Calculated properties

[MACE-MPA-0 (machine-learned potential)] GaSc₂InO₆ [R3]: cell volume per atom = 11.8 Å^3/atom
[Tersoff (force field)] Si₃Ge [C2]: cell volume per atom = 19.2 Å^3/atom
[RPBE] Hf₃NbN₄ [Pm3̄m]: cell volume per atom = 11.7 Å^3/atom
[DFT-r2SCAN] ST12 Ge: cell volume per atom = 20.9 Å^3/atom [experimental value: volume = 20.45 Å³/atom (diffraction)]
[rev-vdW-DF2] Ge₂SSe [Pmc2₁]: cell volume per atom = 22.2 Å^3/atom
[PET-OMat-S (machine-learned potential)] WSiC₂ [R3m]: cell volume per atom = 11.7 Å^3/atom
[GFN1-xTB (tight binding)] Ga₈PAs₇ [Cm]: cell volume per atom = 23.8 Å^3/atom
[GFN1-xTB (tight binding)] Sn₅Ge₁₁ [Pm]: cell volume per atom = 26.8 Å^3/atom
[DFT-PBE] Hf₄Ni₄SiGe₃ [P4̄3m]: cell volume per atom = 16.6 Å^3/atom
[DFT-PBE] Sr3CrN3 [P63/m]: cell volume per atom = 19.9 Å^3/atom
[MACE-MPA-0 (machine-learned potential)] Ga₅P₂As₃ [Imm2]: cell volume per atom = 22.5 Å^3/atom
[DFT (LDA)] HfZr₃Se₄S₄ [C2]: cell volume per atom = 23.2 Å^3/atom
[rigid-ion Morse (force field)] TiSi₃O₈ [P3m1]: cell volume per atom = 18.5 Å^3/atom
[PET-OMat-S (machine-learned potential)] AlIn3N4 [Pm-3m]: cell volume per atom = 12.1 Å^3/atom
[PET-OMat-S (machine-learned potential)] Sr2TiMnO6 [P4/mmm] (remark: not the ground state): cell volume per atom = 12.0 Å^3/atom
[PBE+D3] ZnCdC2O6 [R-3]: cell volume per atom = 10.7 Å^3/atom